Simulation summary

AgSi (space group Immm, #71) / hybrid DFT (HSE06) (remark: without LO-TO splitting) / highest zone-center phonon frequency 403 cm⁻¹
W4S3Se5 (space group P3m1, #156), (0001) biaxial strain, ε = -1.2% / GFN1-xTB (tight binding) (remark: doubtful: it relaxed to a cell whose proportions differ from the given one's by over 8%; without LO-TO splitting) / highest zone-center phonon frequency 423 cm⁻¹
AlPd2Ta (space group P4/mmm, #123) / hybrid DFT (HSE06) (remark: without LO-TO splitting) / highest zone-center phonon frequency 290 cm⁻¹
tetragonal lead(II) titanate, under uniaxial strain of +2% in the [100] direction / DFT (r2SCAN) (remark: without LO-TO splitting) / highest zone-center phonon frequency 722 cm⁻¹ [lab value: unstrained PbTiO3 (tetragonal perovskite, P4mm): highest zone-centre phonon 626.8 cm⁻¹ (ceramic, 300 K, unpolarised Raman)]
PtTi3Hf2 (space group R-3m, #166) / PET-OMAD-S (machine-learned potential) (remark: without LO-TO splitting) / highest zone-center phonon frequency 321 cm⁻¹
ScTiS (space group P4/nmm) / DFT-PBEsol (remark: without LO-TO splitting) / highest zone-center phonon frequency 350 cm⁻¹
AlPt2Hf2Sb (space group I-42d, #122) / PET-OMAD-S (machine-learned potential) (remark: without LO-TO splitting) / highest zone-center phonon frequency 313 cm⁻¹
CuRhCoTi (space group F-43m, #216) / MACE-MPA-0 (machine-learned potential) (remark: without LO-TO splitting) / highest zone-center phonon frequency 221 cm⁻¹